{"compound": "trigonal Ge2Ti2Te5", "space_group": "P-3m1, no. 164", "system": "[11-20] axis strained uniaxially by +2%", "method": "rev-vdW-DF2", "mean transverse strain ε_trans [%]": -0.570}
{"compound": "B2 nickel monoaluminide", "space_group": "Pm-3m, no. 221", "method": "WC", "density of states within about 0.2 eV of the Fermi energy [states/eV per atom]": 0.408, "mean Fermi speed [10⁵ m/s]": 7.447}
{"compound": "NiPO4", "space_group": "P3121", "method": "r2SCAN", "maximum spin magnetic moment on a single atom [μB]": 2.019}
{"compound": "rock salt scandium monoantimonide", "method": "LDA", "remark": "without LO-TO splitting", "top zone-centre optical mode [cm⁻¹]": 228}
{"compound": "ZrSi4C5", "space_group": "I-4", "method": "PBE", "orientationally averaged effective hole mass (harmonic average) [m_e]": 1.318}
{"compound": "rhombohedral GaBiS3", "space_group": "R3c, no. 161", "method": "PET-OMAD-S (machine-learned potential)", "remark": "without LO-TO splitting", "top zone-centre optical mode [cm⁻¹]": 318}
{"compound": "rutile vanadium(IV) oxide", "method": "WC", "total magnetic moment per atom [μB per atom]": 0.33}
{"compound": "monoclinic CrLiS2", "space_group": "C2/m, no. 12", "system": "under biaxial strain of -1.6% in the (001) plane", "experiment": "unstrained CrLiS2 (P-3m1): volume = 15.57 Å³/atom (diffraction)", "method": "PBEsol", "cell volume per atom [A^3/atom]": 14.6}
{"compound": "orthorhombic silicon dioxide", "space_group": "Ima2, no. 46", "system": "under 16 GPa pressure", "experiment": "SiO2 (amorphous, fused quartz glass) at ambient pressure: density = 2.2 g/cm³ (293 K)", "method": "PBEsol", "calculated density [g/cc]": 3.058, "mean nearest-neighbor separation [Å]": 1.610, "shortest O–X distance (X in the first shell) [Å]": 1.605, "maximum distance from O to its first-shell neighbors [Å]": 1.617, "volume change [%]": -40.27}
{"compound": "cubic VYO3", "space_group": "Pm-3m, no. 221", "method": "PBE", "remark": "not the ground state; without LO-TO splitting", "top zone-centre optical mode [cm⁻¹]": 678}
{"compound": "BiSbTe3", "space_group": "Cm", "system": "Cm order with 48% unlike pairs", "method": "PET-OMat-S+D3(BJ) (machine-learned potential)", "cell volume per atom [A^3/atom]": 33.0}
{"compound": "orthorhombic zirconium diphosphide", "space_group": "Pnma, no. 62", "system": "[010] axis strained uniaxially by +3%", "method": "MACE-MPA-0 (machine-learned potential)", "total energy per atom referenced to zero strain [meV/atom]": 9.033, "uniaxial stress (+ tensile, − compressive) [GPa]": 5.875}
{"compound": "monoclinic AlIn3Sb4", "space_group": "Cm, no. 8", "system": "Cm ordering, 38% unlike pairs", "method": "PET-OMAD-S (machine-learned potential)", "cell volume per atom [A^3/atom]": 33.1}
{"compound": "monoclinic In2ScLuN4", "space_group": "Cm, no. 8", "method": "PBE", "cell volume per atom [A^3/atom]": 12.9}
{"compound": "orthorhombic Al2MnTe4", "space_group": "Fmm2, no. 42", "system": "under biaxial strain of -1.6% in the (001) plane", "method": "PBEsol", "me* [m_e]": 0.69}
{"compound": "CoPt2Cu", "space_group": "R3m", "method": "EAM (force field)", "minimum optical phonon frequency ω_min at the Γ point (imaginary modes negative) [cm⁻¹]": 60.50}
{"compound": "monoclinic hafnium zirconate", "space_group": "Pc, no. 7", "system": "under biaxial strain of -0.8% in the (001) plane", "method": "r2SCAN", "cell length a [Å]": 5.027, "unit-cell edge length b [Å]": 5.003, "lattice parameter c [Å]": 5.282, "calculated density [g/cc]": 8.342, "mean nearest-neighbor separation [Å]": 2.054, "shortest Zr–X distance (X in the first shell) [Å]": 2.028}
{"compound": "2H-silver gallate", "system": "ε_biax = -3.6% in the (0001) plane, all other strains zero", "experiment": "unstrained AgGaO2 (3-layer polytype, R-3m): highest zone-centre phonon = 674 cm⁻¹ (powder, Raman)", "method": "PET-MAD-S 1.6+D3(BJ) (machine-learned potential)", "remark": "without LO-TO splitting", "top zone-centre optical mode [cm⁻¹]": 735}
{"compound": "tetragonal ZnCdMg2O4", "space_group": "P4/mmm, no. 123", "system": "under biaxial strain of -1% in the (110) plane", "method": "PBEsol", "lattice strain Δd/d0 of the (110) planes [%]": 0.783}
{"compound": "orthorhombic Ni2FeMn", "space_group": "Pmmm, no. 47", "system": "under biaxial strain of +1.6% in the (001) plane", "method": "SevenNet-0 (machine-learned potential)", "remark": "not the ground state", "cell volume per atom [A^3/atom]": 11.6}
{"compound": "CdSn5O6", "space_group": "Cm", "system": "-1.5% uniaxial strain along [100]", "method": "LDA", "theoretical band gap [eV]": 0.47}
{"compound": "Ti2WAl5", "space_group": "Pmm2", "method": "EAM (force field)", "cell volume per atom [A^3/atom]": 17.2}
{"compound": "SnPbO2", "system": "nanosheet, +3.2% in-plane biaxial strain", "method": "PBE0@PBE", "electron affinity [eV]": 1.79}
{"compound": "Ca3BAsO3", "space_group": "P63/mmc", "method": "MACE-MPA-0 (machine-learned potential)", "shear modulus (VRH average) [GPa]": 39.75, "E_Hill [GPa]": 97.36, "C11 [GPa]": 131.1, "C12 [GPa]": 35.05, "C13 [GPa]": 21.53, "C33 [GPa]": 115.0}